DFT results

c-hafnium(IV) nitride (+1.5% (110) biaxial strain) was studied in DD-r2SCANH+SOC, where its theoretical band-gap energy equals 1.8 eV. Experiment gives unstrained Hf3N4 (I-43d) a band gap of 1.8 eV (at an unstated temperature, by x-ray absorption and emission).
monoclinic C₅FeO₅ [C2/c] (+1% (001) biaxial strain) was studied in PET-OMat-S+D3(BJ) (machine-learned potential), where its cell volume per atom equals 16 Å^3/atom. In experiments on unstrained C5FeO5 (C2/c), the volume is 16.01 Å³/atom (diffraction).
monoclinic TiGeO₄ [C2/m] was studied in evGW0@r2SCAN, where its absorption edge at α = 10 μm⁻¹ equals 5.659 eV, its reflectivity at 589 nm equals 11.75 %, its n(589 nm) equals 2.043, its k at 589 nm equals 0.000, its n(193 nm) equals 2.615 and its k at 193 nm equals 0.965.
Mn2PtNi6 [C2/m] was studied in PBEsol+DMFT, where its largest lasting magnetic moment of any d shell in the paramagnetic regime equals 3.565 Bohr magnetons and its maximum instantaneous local moment of a d shell equals 3.721 Bohr magnetons.